Simulation summary

ordered Ge0.25Si0.75O2 [C2] by MACE-MPA-0+D3(BJ) (machine-learned potential) → volume 14.3 Å³/atom
lanthanum lutetium tantalum oxide La2LuTaO7 [Cmmm] by GGA-PBE → computed Eg^dir 3.073 eV
GeSn2N4 [I-42d] by GGA-PBE → volume 13.9 Å³/atom
tungsten oxide WO3 [Pm-3m], uniaxial strain ∥ [001]: +0.8% by SevenNet-l3i5 (machine-learned potential) → volume 14.5 Å³/atom [experiment: unstrained WO3 (P21/c): volume = 13.24 Å³/atom (diffraction)]
niobium lead carbide NbPbC2 [P-3m1] by PET-OMAD-S (machine-learned potential) → volume 16.7 Å³/atom
calcium vanadium nitride Ca2VN3 [C2/c] by GGA-PBEsol → volume 13.7 Å³/atom [experiment: volume = 14.09 Å³/atom (293 K, diffraction)]
AsSbSeTe2 [Imm2] by r2SCAN+D3(BJ) → electronic density of states near the Fermi level (within about 0.2 eV) 0.576 states/eV per atom
SiTa [I-4m2] by vdW-DF-cx (remark: doubtful: it includes the strain energy of another functional's geometry) → formation energy 0.12 eV atom⁻¹
Co-Ni-In compound CoNiIn [P3m1], +2% equibiaxial strain in (0001) by GGA-PBE → magnetization M 0.40 μB/atom
palladium cobalt boride Pd3CoB4 [Pm] by PET-OMat-S (machine-learned potential) → lowest ω_opt(Γ) (< 0 if imaginary) 95.34 cm^-1
barium calcium zirconium oxide Ba4CaZr5O15 [Cmmm], uniaxial strain ∥ [001]: -1% by GGA-PBE → lattice parameter along the a axis 5.972 Å, b-axis length 29.79 Å, cell length c 4.167 Å, crystallographic density Dx 5.759 g cm⁻³, mean distance to the closest neighbouring atom 2.263 Å, minimum first-shell distance around Ba 2.944 Å
ZrPCl [P3m1], +2.4% equibiaxial strain in (0001) by PBE+D3(BJ) → lattice parameter along the a axis 3.744 Å, cell length c 5.834 Å, crystallographic density Dx 3.697 g cm⁻³, mean distance to the closest neighbouring atom 2.589 Å, minimum first-shell distance around Cl 2.733 Å, maximum distance from Cl to its first-shell neighbors 2.733 Å